Simulation summary

BaSr₂PbO₅ [#111] was studied in MACE-MPA-0 (machine-learned potential), where its cell volume per atom equals 20.0 Å³/atom. GeTe₂ [#92] was studied in PET-MAD-S 1.6+D3(BJ) (machine-learned potential), where its cell volume per atom equals 33.0 Å³/atom. Within r2SCAN, Hf₃Co₂Cu [#123] is found to have a cell volume per atom of 15.8 Å³/atom. Within HSE06, CdS [#160] is found to have a cell volume per atom of 25.5 Å³/atom. Experimentally, CdS (F-43m) has a volume of 24.81 Å³/atom (diffraction). CaGdLi₂Pb₂ [#12] was studied in PBEsol, where its cell volume per atom equals 24.6 Å³/atom. CdTe [#136] was studied in PET-MAD-S 1.6 (machine-learned potential), where its cell volume per atom equals 37.0 Å³/atom. Experiment gives CdTe (F-43m) a volume of 34.01 Å³/atom (diffraction). NiPdGe₂ [#31] was studied in r2SCAN, where its cell volume per atom equals 14.8 Å³/atom. La₃Li₃Bi₄ [#220] was studied in PBEsol, where its cell volume per atom equals 25.7 Å³/atom.